Band gap: theory against experiment

olivine LiNiPO4
- calculated, HSE: 5.51 eV
- calculated, GGA-PBEsol: 1.25 eV
- calculated, PBE0: 6.31 eV
- expt.: 5.1 eV (optical gap, powder, main absorption edge in diffuse reflectance)

α-LiIO3
- calculated, GW (G0W0 from PBE): 4.99 eV
- calculated, LDA: 2.63 eV
- calculated, r²SCAN: 4.26 eV
- expt.: 4.43 eV (experimental indirect gap at room temperature)
- expt.: 4.0 eV (room-temperature experimental gap)
- expt.: 4.37 eV (room-temperature experimental gap)

9R Li (R-3m)
- calculated, HSE: 0.00 eV
- calculated, GGA-PBE: 0.00 eV
- calculated, GGA-PBEsol: 0.00 eV
- expt.: 0 eV (a metal, no gap)

Tl2Hg3S4 (C2/c)
- calculated, HSE: 2.32 eV
- calculated, r²SCAN: 1.90 eV
- calculated, PBE0: 3.16 eV
- expt.: 2.05 eV (optical gap, at an unstated temperature)

filled skutterudite CeOs4Sb12
- calculated, r²SCAN: 0.00 eV
- expt.: 0.03 eV (filled skutterudite, NMR)
- expt.: 0.03 eV (optical gap, filled skutterudite, optical)

YbFe2Ge2 (I4/mmm)
- calculated, r²SCAN: 0.00 eV
- calculated, HSE: 0.00 eV
- calculated, GGA-PBEsol: 0.00 eV
- expt.: 0 eV (a metal, no gap)

TlSe (I4/mcm)
- calculated, SCAN: 0.00 eV
- calculated, LDA: 0.00 eV
- calculated, HSE06+D3: 0.32 eV
- expt.: 0.74 eV

CeMg2Cu9 (P63/mmc)
- calculated, LDA: 0.00 eV
- calculated, r²SCAN+D3(BJ): 0.00 eV
- calculated, r²SCAN: 0.00 eV
- expt.: 0 eV (a metal, no gap)

SnS2 (P-3m1)
- calculated, HSE: 2.50 eV
- expt.: 2.22 eV (hexagonal, 300 K)
- expt.: 2.3 eV (hexagonal)
- expt.: 2.31 eV
- expt.: 2.28 eV (single crystal, 300 K, indirect, XPS and IPES)

CePt3B (P4mm)
- calculated, r²SCAN: 0.00 eV
- calculated, GGA-PBE: 0.00 eV
- expt.: 0 eV (a metal, no gap)

YbNi4As2 (P42/mnm)
- calculated, GGA-PBEsol: 0.00 eV
- calculated, r²SCAN: 0.00 eV
- calculated, HSE: 0.00 eV
- expt.: 0 eV (a metal, no gap)

Mn2Au (I4/mmm)
- calculated, r²SCAN: 0.00 eV
- calculated, GGA-PBE: 0.00 eV
- calculated, OFR2: 0.00 eV
- expt.: 0 eV (tetragonal I4/mmm, metallic, no gap)

alpha-MnAs (P63/mmc)
- calculated, HSE: 0.00 eV
- calculated, r²SCAN: 0.00 eV
- calculated, GGA-PBEsol: 0.00 eV
- expt.: 0 eV (metallic, no gap)

CsNiCl3 (P63/mmc)
- calculated, HSE: 4.47 eV
- calculated, GGA-PBEsol: 0.87 eV
- calculated, r²SCAN: 2.27 eV
- expt.: 3.51 eV (optical gap, powder, diffuse reflectance)

rock-salt LaS
- calculated, LDA: 0.00 eV
- calculated, HSE: 0.00 eV
- calculated, r²SCAN: 0.00 eV
- expt.: 0 eV (a metal, no gap)

skutterudite BaRu4Sb12
- calculated, r²SCAN: 0.00 eV
- expt.: 0 eV (filled skutterudite, a metal, no gap)